MgAs2O6 [P-31m, trigonal] / r²SCAN / D_calc 5.01 g cm⁻³ / ΔE vs. competing phases -49 meV per atom / E_coh 4.49 eV/atom
CuAu-ordered Ga2AsP [P-4m2, tetragonal] / strained cells' stresses (r2SCAN) / input longitudinal modulus for the AMSET calculation 150 GPa
AlZn5Nb2 [P4/mmm, tetragonal] / r²SCAN / total magnetic moment per atom 0.00 μ_B/atom
wurtzite cadmium monoxide / r²SCAN / rigidity modulus 15 GPa / Young modulus 44 GPa
Ca2NaC6S2 [R3m, rhombohedral] / GGA-PBEsol / bulk modulus B0 81 GPa
Ba3(AsO4)2 (tribarium diarsenate) [R-3m, rhombohedral] / r²SCAN / volume 15.8 Å³ per atom; vs measured: volume = 15.63 Å³/atom (diffraction)
ZnNiMg2Ge2 (111) surface [P-4m2, tetragonal], treated as non-magnetic / GGA-PBEsol / vacuum work function 4.29 eV
MoVKO6 [Cc, monoclinic] / DD-r2SCANH with spin-orbit coupling / calculated E_gap 3.98 eV
Ge9Te [Cmc21, orthorhombic] / rev-vdW-DF2 / D_calc 5.16 g cm⁻³ / ΔE vs. competing phases 51 meV per atom
TaBeB [P63/mmc], spin-orbit: if heavy / the bands' velocities (r2SCAN, with PBEsol's spin-orbit correction) / Drude plasma frequency from r2SCAN, SOC-corrected where applicable 2.02 eV
Ba12CoHf10NbO36 [R3m], no spin / r2SCAN+rVV10 / volume 14.4 Å³ per atom
LiNa2C16Te [R-3m, rhombohedral] / a learned potential, on a structure that the potential relaxed and DFT didn't / mean atomic volume of the structure optimised with a machine-learned potential and not with DFT 12.20 Å³ per atom / energy of formation ΔEf from a machine-learned interatomic potential at the geometry optimized with that potential rather than DFT -0.142 eV/atom / machine-learned force field energy above the hull of competing phases (MLFF-optimised geometry, not optimised by DFT) 38 meV per atom
AlSbSe3 [Cmc21, orthorhombic] / rev-vdW-DF2 / volume 27.6 Å³ per atom
rosickyite (elemental sulfur) / HSE06+D3 / calculated Eg^dir 3.23 eV / D_calc 2.14 g cm⁻³ / ΔE vs. competing phases 3 meV per atom; vs measured: density = 2.05 g/cm³ (gamma, monoclinic, given as specific gravity)
L21 AlMnCo2 / r²SCAN / bulk modulus B0 198 GPa
Cu3Au-type Ir3Ti / r²SCAN / volume 14.3 Å³ per atom; vs measured: volume = 14.21 Å³/atom (diffraction)
FeK2O3 [C2/c, monoclinic] / r2SCAN+U / formation enthalpy -1.61 eV/atom
AlLu3CaSiO9 [P21/c, monoclinic] / r²SCAN / rigidity modulus 70.7 GPa / Young modulus 181 GPa
B2CS [I-42d, tetragonal] / r²SCAN / total magnetic moment per atom 0.00 μ_B/atom
GaGeAs [P3m1, trigonal] / HSE / calculated Eg^dir 1.18 eV
CdRbCsSiSe4 [Pca21, orthorhombic] / r²SCAN / bulk modulus B0 23 GPa
C10H2F3 [Amm2, orthorhombic] / r²SCAN / D_calc 2.09 g cm⁻³ / ΔE vs. competing phases 101 meV per atom / E_coh 6.07 eV/atom / Fermi-level density of states 0.10 per eV per atom
wurtzite AlSb [P63mc], temperature: 300 / r²SCAN / κL along the highest-κ direction at room temperature (r2SCAN, BTE) 51.43 W/mK / r2SCAN-BTE orientationally averaged lattice thermal conductivity at room temperature in the isotopically pure limit 53.02 W/mK / Γ_4ph/Γ_total of heat-carrying phonons at room temperature (r2SCAN, BTE) 24.6 % / κ-weighted median phonon MFP (r2SCAN, BTE, 300 K) 278.7 nm / lattice contribution to the thermal conductivity along a at room temperature (Boltzmann transport, r2SCAN functional) 51.43 W/mK / lattice thermal conductivity along the b axis at room temperature (BTE, r2SCAN) 51.43 W/mK; vs measured: AlSb (sphalerite, F-43m): thermal conductivity = 60 W/(m K) (300 K)
Hg2NaKSb2Te6 [Pmn21, orthorhombic] / r2SCANh / formation enthalpy -0.46 eV/atom
AlGaInSb3 [Imm2, orthorhombic] / r2SCAN+rVV10 / volume 30.7 Å³ per atom
Zn4MgCa2ON4 [P21/m, monoclinic] / r²SCAN / D_calc 5.09 g cm⁻³ / ΔE vs. competing phases 60 meV per atom / E_coh 3.70 eV/atom
Rh5Ge3 [Pbam, orthorhombic] / r²SCAN / blueshift of the highest-frequency Raman-active mode under 1% linear compression 5.20 cm⁻¹
GaAl3As4 [P-43m] / HSE / calculated Eg^dir 2.07 eV / calculated fundamental gap including spin–orbit effects 1.78 eV / D_calc 4.08 g cm⁻³ / ΔE vs. competing phases 3 meV per atom; vs measured: Ga0.25Al0.75As (alloy, F-43m): smallest direct gap = 2.42 eV (300 K, Schottky barrier photoresponse), band gap = 2.0 eV (300 K, indirect, Schottky barrier photoresponse)
ZnSi3ON4 [C2/m, monoclinic], temperature: 300, grain: 20 / r²SCAN / phonon thermal conductivity along the c axis at room temperature from r2SCAN Boltzmann transport calculations 28.82 W/mK
Cs2SnGe [P-42c] / HSE / calculated E_gap 1.62 eV
Mg6GaO8 [Fm-3m] / r²SCAN / absolute ratio of negative- to positive-Grüneisen mode contributions to thermal expansion at room temperature, calculated with r²SCAN 0.00 % / mean linear thermal expansion coefficient at room temperature within the full quasi-harmonic approximation (r2SCAN) 12.2 ×10⁻⁶ K⁻¹
Ti2Be2Ba4NaB6O18Cl3 [P42nm, tetragonal] / GGA-PBEsol / formation enthalpy -2.75 eV/atom